When B2Al2NAs3 in C2 is calculated with HISS, the calculated band gap is 1.0 eV. When Zn₃S₂Se in P31m is calculated with HSE06 hybrid DFT, the calculated band gap is 3.0 eV. We ran HSE06 hybrid DFT on KAuSe₂O₈ in P-1 and found that its calculated band gap is 3.8 eV. When MoV2S6 in R-3 (on the lattice of MoSn2S6) is calculated with HSE06 hybrid DFT, the calculated band gap is 0.0 eV. We ran r2SCAN meta-GGA on FeAl₃ in P4₂/mnm and found that its calculated band gap is 0.3 eV. We ran SCAN+rVV10 on ZrSn₃S₄Se₄ in P3m1 and found that its calculated band gap is 0.6 eV. We ran HSE06 hybrid DFT on TeO3 in R-3c (-0.8% uniaxial strain along [0001]) and found that its calculated band gap is 3.0 eV. Experiment gives unstrained TeO3 (VF3-type rhombohedral (phase I, beta-TeO3), R-3c) a band gap of 3.25 eV (powder). When Pt₂Ge in P6₃/mmc is calculated with HSE12+SOC, the calculated band gap is 0.0 eV. When Ti₃RuAl₃Sn₂ in P-62m is calculated with HSE06 hybrid DFT, the calculated band gap is 0.0 eV. When ordered Sn₀.₂Ge₀.₈S₀.₂Se₀.₈ in R3m (-2% strain applied along the [0001] axis) is calculated with HSE06 hybrid DFT, the calculated band gap is 0.6 eV. We ran PBE0 on KTlZn₂F₆ in Fm-3m and found that its calculated band gap is 6.4 eV. We ran r2SCAN meta-GGA on Cs2BaZn2Se3S in Cm and found that its calculated band gap is 2.1 eV. We ran HSE06+D3(BJ) on In₅GaSe₃S₃ in P3m1 (biaxially strained by +2.25% in the (0001) plane, cell otherwise fixed) and found that its calculated band gap is 1.0 eV. We ran BEEF-vdW on Pb2SnSSe2 in P-3m1 (-1% biaxial strain in the (10-10) plane) and found that its calculated band gap is 0.2 eV. We ran SCAN0 on MgBeGe₂P₄ in I-4 (ε_biax = +1% in the (110) plane) and found that its calculated band gap is 2.7 eV. We ran r2SCAN meta-GGA on CsPtO₆I in P312 and found that its calculated band gap is 2.5 eV. We ran HSE06+D3(BJ) on BiSbTe5 in Cm (-2% uniaxial strain along [010]) and found that its calculated band gap is 0.9 eV. We ran HSE06 hybrid DFT on ordered Sr₀.₅Ca₀.₅NiAgSi₂ in C222 and found that its calculated band gap is 0.0 eV. We ran HSE06 hybrid DFT on ZnNiCu in Imma (fixed MgNiCu cell) and found that its calculated band gap is 0.0 eV. When ordered In₀.₆Ga₀.₂Al₀.₂P in Cm (external pressure of 4 GPa) is calculated with HSE06 hybrid DFT, the calculated band gap is 2.1 eV. We ran HSE12 on phi-AgIn₂ and found that its calculated band gap is 0.0 eV. As measured, AgIn2 (I4/mcm) has a band gap of 0 eV (C16, a metal, no gap). When In₅GaAs₆ in P3m1 is calculated with r2SCAN meta-GGA, the calculated band gap is 0.0 eV. We ran rev-vdW-DF2 on Bi₂Te₂Se in P2₁/m and found that its calculated band gap is 0.4 eV. Measurements on Bi2Te2Se (R-3m) find a band gap of 0.3 eV (n-type). When Cd2ZnTe3 in P3m1 (+1% biaxial strain in the (0001) plane, other dimensions held) is calculated with HSE06 hybrid DFT, the calculated band gap is 1.5 eV.